evGW0@r2SCAN run on matlockite-type FISr finished: calculated direct gap E_g,dir = 7.077 eV
TASK run on scandium(III) selenide (Sc2Se3) [#71] finished: calculated direct gap E_g,dir = 2.048 eV; vs experiment: Sc2Se3 (Fddd): band gap 2.13 eV
DD-RSH-CAM run on Cl2F4Rb2Ti [#12] finished: calculated direct gap E_g,dir = 7.850 eV
HSE06 hybrid DFT run on thortveitite-type indium germanate [#12], strained +1.2% in shear between [100] and [010] finished: calculated direct gap E_g,dir = 3.887 eV, elastic strain energy = 0.298 meV atom⁻¹, τ = 0.616 GPa; vs experiment: unstrained In2Ge2O7 (C2/m): band gap 4.43 eV
HSE06 hybrid DFT run on C4CdHgN4S4 [#82], -1.5% [100] uniaxial strain finished: calculated direct gap E_g,dir = 3.737 eV; vs experiment: unstrained C4CdHgN4S4 (I-4): band gap 3.27 eV
r2SCAN meta-GGA run on B3NP2 [#44], +1.2% [001] uniaxial strain finished: calculated direct gap E_g,dir = 1.402 eV
DD-RSH-CAM run on zinc-blende ZnS finished: calculated direct gap E_g,dir = 4.044 eV; vs experiment: band gap 3.6 eV (β, 0 K)
r2SCAN meta-GGA run on YTaO4 [Pnc2], on the lattice of ScTaO4 finished: calculated direct gap E_g,dir = 4.157 eV; vs experiment: unstrained YTaO4 (C2/c): optical gap 5.0 eV (single crystal, absorption edge from Tauc plots of polarized transmittance)
DFT-LDA run on O6Pb3Sn [#148], under 6 GPa finished: calculated direct gap E_g,dir = 1.753 eV
optB88-vdW run on SrZn2F6 [P-31m], -2% uniaxial strain along [1-100] finished: calculated direct gap E_g,dir = 4.857 eV
mBJ run on Hf2O8PbSi [#35], with the lattice vectors of Hf2SnSiO8 finished: calculated direct gap E_g,dir = 2.819 eV
HSE06 hybrid DFT run on CdPbSe8Zn6 [#111] finished: calculated direct gap E_g,dir = 2.042 eV